Calculated properties

Task: estimate the GGA-PBEsol result for zinc-blende SnGe (biaxial ε∥ = +0.8%, (001) plane).
Answer: longitudinal sound velocity vl (polycrystalline) 4.069 km/s, shear sound speed (polycrystalline) 2.343 km/s and Debye temperature (elastic) 252.9 K

Task: estimate the PET-OMat-S (machine-learned potential) result for fcc calcium in Fm-3m, No. 225 ((111)-plane biaxial strain: +2%, cell clamped out of plane).
Answer: energy relative to the unstrained structure 4.350 meV/atom and direction-averaged in-plane stress σip (positive for tension) 0.790 GPa

Q: What does WC give for potassium tetrabromopalladate(II) (K2PdBr4) in P4/mmm, No. 123 ([001] axis strained uniaxially by +1%)?
A: The electron effective mass m* is 0.78 m₀.

Experiment gives Hf (P63/mmc) an electron–phonon coupling constant of 0.34 (by McMillan's formula, from Tc and Debye temperature, mu* = 0.13).
Task: estimate the GGA-PBEsol result for fcc hafnium.
Answer: electron-phonon mass enhancement parameter λ 1.098 and average distance an electron travels between collisions at room temperature 2.363 nm

Task: estimate the GGA-PBEsol result for TiTaNb2 in P4mm.
Answer: mean density of states in a window of roughly ±0.2 eV centred on EF 1.605 states/eV per atom, Fermi-surface average of vF 3.984 10⁵ m/s, ħω_p (directional average) 7.005 eV, basal-plane Drude plasma energy ħω_p 7.240 eV, intraband plasma frequency ωp (E ∥ c) 6.508 eV and directionally averaged resistivity–mean free path product 4.811 10⁻¹⁶ Ω m²

Task: estimate the GGA-PBEsol result for rhombohedral aluminum carbide in R-3m, No. 166.
Answer: hole conductivity effective mass (directional harmonic mean) 0.732 m₀, G_VRH 114.2 GPa, E_VRH 278.6 GPa, single-crystal elastic constant C11 330.1 GPa and single-crystal elastic constant C12 120.5 GPa

When FeS2 (Pnnm) is measured, the volume is 13.61 Å³/atom (diffraction).
Q: What does PET-OMAD-S (machine-learned potential) give for marcasite iron(II) disulfide?
A: The cell volume per atom is 13.0 Å^3/atom.

Task: estimate the GGA-PBEsol result for VMoN2 in Pmm2, No. 25.
Answer: VRH Poisson's ratio 0.230, longitudinal sound velocity vl (polycrystalline) 9.335 km/s, shear sound speed (polycrystalline) 5.530 km/s and Debye temperature (elastic) 872.2 K

In the lab, CaC2 (P-1) at ambient pressure shows a volume of 16.32 Å³/atom (diffraction).
Task: estimate the PET-MAD-S 1.6 (machine-learned potential) result for calcium carbide (CaC2) in I4/mmm, No. 139 (15 GPa).
Answer: cell volume per atom 13.3 Å^3/atom

Q: What does GGA-PBEsol give for β-LiAl in Fd-3m (+2% uniaxial strain along [110], other dimensions held)?
A: The average distance from each atom to its closest neighbor is 2.735 angstrom, the distance from aluminum to the closest atom in its first coordination shell is 2.738 angstrom and the maximum first-shell Al–neighbour separation r_max is 2.772 angstrom.

In experiments on BAs (F-43m) at ambient pressure, the C11 is 291 GPa (single crystal, 295 K, picosecond interferometry), the C12 is 76 GPa (single crystal, 295 K, picosecond interferometry) and the C44 is 173 GPa (single crystal, 295 K, picosecond interferometry). In experiments on BAs (cubic, F-43m) at ambient pressure, the shear modulus is 128 GPa and the Young's modulus is 388 GPa (single crystal).
Q: What does GGA-PBEsol give for cubic boron arsenide in F-43m, No. 216 (6 GPa)?
A: The G_VRH is 135.3 GPa, the E_VRH is 318.8 GPa, the single-crystal elastic constant C11 is 305.7 GPa, the single-crystal elastic constant C12 is 94.75 GPa and the single-crystal elastic constant C44 is 159.8 GPa.

Task: estimate the LAK result for KLaTe2 in R-3m, No. 166.
Answer: theoretical minimum direct band gap 2.562 eV

Q: What does PW91 give for TaTiSi in P3m1, No. 156?
A: The cell volume per atom is 16.9 Å^3/atom.

As measured, BaO2 (I4/mmm) at ambient pressure has a volume of 16.52 Å³/atom (diffraction).
Task: estimate the PET-OMat-S+D3(BJ) (machine-learned potential) result for CaC2-type barium peroxide (5 GPa).
Answer: cell volume per atom 15.9 Å^3/atom

Task: estimate the AM05 result for CsK2Bi in Fm-3m, No. 225.
Answer: cell volume per atom 42.4 Å^3/atom

Experimentally, LaScO3 (Pnma) at ambient pressure has a volume of 13.31 Å³/atom (diffraction).
Q: What does rev-vdW-DF2 give for lanthanum scandate (LaScO3) in P-6m2, No. 187 (6 GPa)?
A: The cell volume per atom is 17.7 Å^3/atom.

Q: What does PBE+D3(BJ) give for zinc-blende boron phosphide (biaxial ε∥ = -3%, (111) plane)?
A: The hole conductivity effective mass (directional harmonic mean) is 0.290 m₀, the energy relative to the unstrained structure is 31.36 meV/atom and the direction-averaged in-plane stress σip (positive for tension) is -15.14 GPa.

Q: What does DFT-LDA give for zinc-blende aluminum phosphide (biaxial ε∥ = +0.8%, (110) plane)?
A: The cell volume per atom is 20.2 Å^3/atom.

Q: What does PET-OMAD-S (machine-learned potential) give for AgMo3 in Pm-3m, No. 221 (remark: without LO-TO splitting)?
A: The maximum zone-center phonon frequency (no LO-TO splitting) is 237 cm-1.

In the lab, unstrained Rb2Se (Fm-3m) shows a volume of 42.97 Å³/atom (diffraction).
Task: estimate the DFT-LDA result for antifluorite rubidium selenide in Fm-3m, No. 225 (biaxial ε∥ = -0.75%, (001) plane).
Answer: cell volume per atom 39.5 Å^3/atom

Q: What does GGA-PBE give for HfNiGe in F-43m?
A: The single-crystal elastic constant C44 is 86.22 GPa, the VRH Poisson's ratio is 0.261, the longitudinal sound velocity vl (polycrystalline) is 5.007 km/s, the shear sound speed (polycrystalline) is 2.849 km/s and the Debye temperature (elastic) is 367.9 K.

Q: What does GGA-PBEsol give for Na2Te in Fm-3m (-2.4% biaxial strain in the (001) plane)?
A: The electron effective mass m* is 0.21 m₀.

Q: What does MACE-MPA-0 (machine-learned potential) give for CaPt5 in P6/mmm?
A: The cell volume per atom is 18.6 Å^3/atom.

Task: estimate the GGA-PBEsol result for Nb2CN in P4/mmm, No. 123.
Answer: softest optical mode frequency at q = 0 (negative if unstable) 162.3 cm-1